Computed values

Compound	Space group	System	Method	Result	expt.
hexagonal Nb1 S1	P-6m2	-	WC	DOS near E_F (about ±0.2 eV) 0.622 states/eV per atom; mean Fermi velocity ⟨v_F⟩ 5.643 10⁵ m/s	-
cubic Mn1 S2(0 0 1) surface	Pa-3	film thickness 10.9 Å	DFT-PBEsol	vacuum work function 4.98 eV	-
monoclinic Mg1 O3 Si1	C2/m	-	rigid-ion Morse (force field)	mean atomic volume 9.5 Å³/atom	Mg1 O3 Si1 (Pbca): volume 10.40 Å³/atom (diffraction)
orthorhombic ordered Hf0.25Zr0.25Ti0.5N	Cmmm	Pb at the Hf position, on 1 of 4 sublattice sites	LAK	DOS near E_F (about ±0.4 eV) 0.399 states/eV per atom	-